Task: estimate the HSE06 result for Au3Cu7 [C2/m] (-1.2% uniaxial strain along [100]).
Answer: computed band gap 0.00 eV

Task: estimate the PBEsol result for calcite-type CO3Zn (remark: without LO-TO splitting).
Answer: highest phonon wavenumber at q = 0 (without LO–TO splitting) 1404 1/cm
In the lab, it shows a highest zone-centre phonon of 1408 cm⁻¹ (powder, Raman).

Q: What does SevenNet-0 (machine-learned potential) give for orthorhombic Co2FeNi5 [Cmmm]?
A: The cell volume per atom is 10.9 Å³/atom.

Q: What does r²SCAN give for monoclinic Al7Co2Nb2Ta [Cm] (-1.5% uniaxial strain along [010])?
A: The N(E) within ~0.4 eV of EF is 0.612 states/eV per atom, the E_strain is 3.412 meV per atom and the axial stress under uniaxial loading (tensile positive) is -4.802 GPa.

Task: estimate the HSE06 result for monoclinic Al6NiTi [C2/m] (C2/m order with 50% unlike pairs).
Answer: computed band gap 0.00 eV

Task: estimate the MACE-MPA-0 (machine-learned potential) result for hexagonal CuNiSiSr [P63mc] (-0.8% uniaxial strain along [11-20]).
Answer: cell volume per atom 19.3 Å³/atom

Task: estimate the r²SCAN result for Ni2AuCuIn2 [P3m1].
Answer: N(E) within ~0.2 eV of EF 0.455 states/eV per atom

Task: estimate the PBEsol result for orthorhombic Ag2Au9Cu [Cmmm].
Answer: N(E) within ~0.4 eV of EF 0.274 states/eV per atom

Q: What does AM05 give for Mg4In3Cd [P4/mmm]?
A: The N(E) within ~0.2 eV of EF is 0.353 states/eV per atom.

Task: estimate the PBEsol result for orthorhombic Al2As3In3Sb2 [Imm2] (+1% biaxial strain in the (010) plane).
Answer: E_strain 1.837 meV per atom and average in-plane stress (tensile positive) 1.039 GPa

Task: estimate the LDA result for HfMo3V2N6 [P3m1].
Answer: N(E) within ~0.4 eV of EF 0.446 states/eV per atom

Task: estimate the MACE-MPA-0 (machine-learned potential) result for tetragonal Fe2Ta3W [P4/mmm] (remark: without LO-TO splitting).
Answer: highest phonon wavenumber at q = 0 (without LO–TO splitting) 216 1/cm

Q: What does r²SCAN give for Ni6SiGe [R-3m] (+0.5% uniaxial strain along [0001])?
A: The N(E) within ~0.4 eV of EF is 0.630 states/eV per atom, the E_strain is 0.260 meV per atom and the axial stress under uniaxial loading (tensile positive) is 1.612 GPa.

Task: estimate the r²SCAN+rVV10 result for Cr3AgSe8 [C2/m] (spins ferromagnetic).
Answer: magnetic moment per atom 0.31 μB per atom

Q: What does r²SCAN+SOC give for monoclinic Ga2GeSnY3 [Cm]?
A: The cell volume per atom is 23.4 Å³/atom.

Q: What does PBEsol give for trigonal Co6NiTa2V2 [P3m1]?
A: The N(E) within ~0.4 eV of EF is 0.929 states/eV per atom.

Task: estimate the r²SCAN+D3(BJ) result for monoclinic Nb2S10Sn3 [C2/m] (+3% shear strain between [010] and [100]) (remark: doubtful).
Answer: directionally averaged hole effective mass (harmonic mean) 0.920 m₀

Q: What does PBEsol give for trigonal CO2Sn6 [P-31m] (remark: without LO-TO splitting)?
A: The highest phonon wavenumber at q = 0 (without LO–TO splitting) is 222 1/cm.

Task: estimate the PBEsol result for V2CrRh9 [P4/mmm].
Answer: K0 281 GPa

Task: estimate the AM05 result for Ta3Mn5Co3Zn [P3m1].
Answer: N(E) within ~0.4 eV of EF 1.159 states/eV per atom, DOS spin polarization near EF -2.10 % and largest local spin magnetic moment μ_spin 0.477 μB

Q: What does r²SCAN give for DyPtSb [I-4m2] (at 6 GPa)?
A: The cell volume per atom is 22.8 Å³/atom.

Q: What does MS-PBEl give for BaSrTiRuO6 [F-43m] (+4.5% uniaxial strain along [111], other dimensions held)?
A: The N(E) within ~0.2 eV of EF is 0.234 states/eV per atom, the DOS spin polarization near EF is -99.92 % and the largest local spin magnetic moment μ_spin is 1.392 μB.

Q: What does r²SCAN give for tetragonal AsKMgO4 [I-4]?
A: The K0 is 44 GPa.

Q: What does MACE-MPA-0 (machine-learned potential) give for CoPtNi2Si4 [Pm]?
A: The E_form is -0.55 eV per atom.

Task: estimate the MACE-MPA-0+D3(BJ) (machine-learned potential) result for Mg2CuGaSe4 [I-4].
Answer: Hill shear modulus 19.66 GPa, Hill Young's modulus EH 52.93 GPa, elastic tensor component C11 72.26 GPa, elastic tensor component C12 49.60 GPa, elastic tensor component C13 49.81 GPa and elastic tensor component C33 72.63 GPa

Task: estimate the PET-MAD-S 1.6 (machine-learned potential) result for tetragonal Pd2Sn2Sr [P4/nmm] (remark: without LO-TO splitting).
Answer: highest phonon wavenumber at q = 0 (without LO–TO splitting) 179 1/cm

Q: What does PET-OMat-S (machine-learned potential) give for tetragonal HfTi2Zn3 [P4/mmm]?
A: The K0 is 112 GPa.

Task: estimate the r²SCAN result for orthorhombic Al4Cu2NiRh [Immm].
Answer: density 6.482 g/cm3, average nearest-neighbor distance 2.534 angstrom, lattice parameter along the a axis 5.861 angstrom, b lattice parameter 5.881 angstrom and lattice constant c 11.79 angstrom

Q: What does r²SCAN give for tetragonal BrCs2I5V [I4mm]?
A: The E_form is -1.33 eV per atom.

Task: estimate the rev-vdW-DF2 result for tetragonal CI4 [I-42m] (-1.6% uniaxial strain along [110]).
Answer: cell volume per atom 35.5 Å³/atom

Task: estimate the r²SCAN result for GaAlBi2 [Pmm2].
Answer: E_form -0.01 eV per atom

Task: estimate the HSE06 result for monoclinic GdKSSe [P2/m].
Answer: directionally averaged hole effective mass (harmonic mean) 0.459 m₀, Hill shear modulus 25.96 GPa, Hill Young's modulus EH 64.06 GPa, largest local spin magnetic moment μ_spin 7.025 μB, Poisson's ratio νH in the Hill approximation 0.234 and polycrystalline longitudinal sound velocity 4.071 km s⁻¹